formula & space group & system & theory & remark & result & measured \\
\hline
In3AsSb2 & Imm2 & - & DFT (PBEsol) & - & lowest optical phonon at the zone centre (negative if imaginary) 34.00 cm⁻¹ & - \\
ZnSiN2 (zinc silicon nitride) & R3m, #160 & - & DFT (PBEsol) & - & elastic Debye temperature 664.6 K & - \\
CrSbS3 (chromium antimony trisulfide) & P3m1, #156 & - & DFT (PBE) & doubtful: it includes the strain energy of another functional's geometry & energy of formation -0.31 eV/atom & - \\
HfZr4C2N3 & R-3m, #166 & +3.6% uniaxial strain along [0001] & DFT (PBE) & - & mean transverse strain -0.775 % & - \\
WCuAl4 & Cmme, #67 & - & EAM (force field) & doubtful: it relaxed to a cell whose proportions differ from the given one's by over 8% & shear modulus (Hill average) 13.19 GPa; Young's modulus (Hill average) 37.57 GPa; Poisson's ratio (Hill average) 0.425; longitudinal speed of sound in a polycrystal 4.284 km/s; transverse speed of sound in a polycrystal 1.550 km/s; elastic Debye temperature 200.3 K & - \\
A15 Nb3Ir & - & -2.4% biaxial strain in the (001) plane & DFT (PBEsol) & - & volume 16.1 Å³/atom & unstrained Nb3Ir (Pm-3n): volume = 16.89 Å³/atom (diffraction) \\
Ba2TiNbO6 & Fm-3m & - & MACE-MPA-0 (machine-learned potential) & - & lowest optical phonon at the zone centre (negative if imaginary) 115.2 cm⁻¹ & - \\
In2GeSiO7 & Cm, #8 & +1.5% biaxial strain in the (001) plane & DFT (PBE) & - & energy relative to the unstrained cell 2.671 meV/atom; mean in-plane stress, positive in tension 2.420 GPa & - \\
B20 PtAl & - & at 3 GPa & r2SCAN meta-GGA & doubtful & density of states within about 0.2 eV of the Fermi level 0.151 states/eV per atom & - \\
HfSnS4 & P-4m2, #115 & - & DFT (PBE) & - & lattice constant a 4.367 Å; lattice constant c 6.880 Å; density 5.385 g/cm³; mean distance to the nearest neighbour 2.515 Å & - \\
calcium metagermanate perovskite & Pnma, #62 & - & revPBE & - & volume 11.2 Å³/atom & volume = 10.32 Å³/atom (diffraction) \\
CsRbClI & P4mm, #99 & -3.6% biaxial strain in the (001) plane, other dimensions held & PBE0@PBE & - & theoretical band gap 6.02 eV & - \\
Ta3AlC2 & P63/mmc & +1% biaxial strain in the (0001) plane & PET-OMAD-S (machine-learned potential) & - & volume 13.2 Å³/atom & unstrained Ta3AlC2 (P63/mmc): volume = 13.18 Å³/atom (293 K, diffraction) \\
Pb2CdWO6 & Imm2 & - & LAK & doubtful & hole mass (harmonic mean over directions) 1.727 m_e & - \\
Pb2ZrSnO6 & P4/mmm & on the lattice of Ba2ZrSnO6 & SevenNet-0 (machine-learned potential) & without LO-TO splitting & top optical phonon 677 cm-1 & - \\
Ti4CN3 & Cmmm & +2% biaxial strain in the (001) plane & r2SCAN meta-GGA & - & volume 10.0 Å³/atom & - \\
PbCdSe2 & R-3m, #166 & - & PET-MAD-S 1.6 (machine-learned potential) & without LO-TO splitting & top optical phonon 156 cm-1 & - \\
α-GeTe & R3m & -0.8% biaxial strain in the (0001) plane & DFT-LDA & - & theoretical band gap 0.29 eV & unstrained GeTe (R3m): optical gap = 0.8 eV (crystalline, approximate absorption edge, probably Burstein-shifted above the true gap) \\
NaCl-type tin arsenide & - & - & optB86b-vdW & - & bulk modulus 69 GPa & - \\
CdZn4Se5 & R3m & - & DFT (PBEsol) & - & mean electron mass 0.08 m_e & - \\
stannite CZTSe & - & -1% uniaxial strain along [001] & DFT (PBEsol) & - & volume 22.7 Å³/atom & unstrained Cu2ZnSnSe4 (I-42m): volume = 22.93 Å³/atom (diffraction) \\
RuCoPtAg & Pmmm, #47 & at 4.5 GPa & LDA (VWN) & - & density of states within about 0.2 eV of the Fermi level 1.626 states/eV per atom; mean Fermi velocity 2.563 10⁵ m/s; spin polarisation near the Fermi level -17.60 %; largest spin moment on one atom 1.403 μB & - \\
face-centered cubic molybdenum & - & - & DFT (PBE) & - & lattice constant a 4.001 Å; density 9.950 g/cm³; mean distance to the nearest neighbour 2.829 Å & Mo (bc cubic, Im-3m): density = 10.2 g/cm³ (293 K) \\
PbCdCl4 & P2/m, #10 & - & rev-vdW-DF2 & - & bulk modulus 20 GPa & - \\
marcasite-type ruthenium ditelluride & Pnnm, #58 & - & DFT (PBE) & - & lowest optical phonon at the zone centre (negative if imaginary) 100.7 cm⁻¹ & - \\
L12 LuAl3 & - & +2% biaxial strain in the (001) plane & DFT (PBEsol) & - & density 5.714 g/cm³; mean distance to the nearest neighbour 2.959 Å; shortest distance from Lu to its first shell of neighbours 2.959 Å; longest distance from Lu to its first shell of neighbours 3.004 Å; strain normal to the (001) plane -1.040 % & - \\
CoFe2 & Fmmm, #69 & -2% biaxial strain in the (001) plane & MEAM (force field) & - & energy relative to the unstrained cell 10.83 meV/atom; mean in-plane stress, positive in tension -7.845 GPa & - \\
BaTiO3 (BTO) & Amm2, #38 & - & GW (G0W0@PBE) & - & theoretical band gap 4.01 eV & BaTiO3 (tetragonal, P4mm): band gap = 3.3 eV \\
PbCdTe2 & P3m1, #156 & - & PET-OMat-S (machine-learned potential) & - & lowest optical phonon at the zone centre (negative if imaginary) 16.91 cm⁻¹ & - \\
Sn2Si3CGe4 & R3m & - & GFN1-xTB (tight binding) & - & volume 22.2 Å³/atom & - \\
LiAuGa2 & Fm-3m, #225 & on the lattice of LiIrGa2 & r2SCAN meta-GGA & - & bulk modulus 161 GPa & - \\
PdPt2NiSi4 & Pm, #6 & on the lattice of CoPt2NiSi4 & r2SCAN meta-GGA & - & mean distance to the nearest neighbour 2.339 Å; mean distance from the Pd site to its 10 nearest neighbours 2.575 Å & - \\